## Co₂FeTi (P4/mmm)
r2SCAN with spin–orbit coupling results
spin-only magnetisation: 1.34 T

## Co₁₀VB₃ (Fm3̄m)
r2SCAN with spin–orbit coupling results
spin-only magnetisation: 0.91 T

## GaNi₅Se₈ (F4̄3m)
r2SCAN with spin–orbit coupling results
spin-only magnetisation: 0.13 T

## SnFe₃ (Pm3̄m)
r2SCAN with spin–orbit coupling results
spin-only magnetisation: 1.65 T
expt.: SnFe3 (P63/mmc): saturation magnetisation = 1.48 T (300 K)

## Gd₂(C₃H₂O₆)₃·6H₂O (R32)
r2SCAN with spin–orbit coupling results
spin-only magnetisation: 0.30 T

## AlFe₄Y (F4̄3m)
r2SCAN with spin–orbit coupling results
spin-only magnetisation: 1.22 T

## Nb3Co3C (Fd-3m)
r2SCAN with spin–orbit coupling results
spin-only magnetisation: 0.55 T

## Mn₈Zr₃Hf (R3m)
r2SCAN with spin–orbit coupling results
spin-only magnetisation: 0.28 T

## SnPd₅Mn (P4/mmm)
r2SCAN with spin–orbit coupling results
spin-only magnetisation: 0.44 T

## ZnCoSc₂ (Fm3̄m)
r2SCAN with spin–orbit coupling results
spin-only magnetisation: 0.09 T

## Ni₅MnGe (P4/mmm)
r2SCAN with spin–orbit coupling results
spin-only magnetisation: 0.71 T

## half-Heusler MnNiSb (F-43m)
r2SCAN with spin–orbit coupling results
spin-only magnetisation: 0.92 T
expt.: saturation magnetisation = 0.84 T (cubic, 298 K)

## AlMnFe₂ (P4/mmm)
r2SCAN with spin–orbit coupling results
spin-only magnetisation: 0.87 T
expt.: AlMnFe2 (Fm-3m): saturation moment per atom = 0.33 μB (spontaneous magnetisation)

## FeMn₃ (Pmmm)
r2SCAN with spin–orbit coupling results
spin-only magnetisation: 1.23 T

## Ni₉Mn₂Zr (P4/mmm)
r2SCAN with spin–orbit coupling results
spin-only magnetisation: 0.93 T

## AuCo₄Nb (F4̄3m)
r2SCAN with spin–orbit coupling results
spin-only magnetisation: 0.90 T

## half-Heusler FeTiSb
r2SCAN with spin–orbit coupling results
spin-only magnetisation: 0.21 T

## Ga₄Fe₃Zr₂ (Fmmm)
r2SCAN with spin–orbit coupling results
spin-only magnetisation: 0.44 T

## kappa-AlCo₃C
r2SCAN with spin–orbit coupling results
spin-only magnetisation: 0.65 T

## V₂MnTe₄ (Fd3̄m)
r2SCAN with spin–orbit coupling results
spin-only magnetisation: 0.56 T

## WCaLiF₈ (I4̄)
r2SCAN with spin–orbit coupling results
spin-only magnetisation: 0.09 T

## RuNi₈S₈ (Fm3̄m)
r2SCAN with spin–orbit coupling results
spin-only magnetisation: 0.09 T

## Mn₃Ni₃S₈ (R3̄m)
r2SCAN with spin–orbit coupling results
spin-only magnetisation: 0.37 T

## CrFe14Si (Cmmm)
r2SCAN with spin–orbit coupling results
spin-only magnetisation: 2.05 T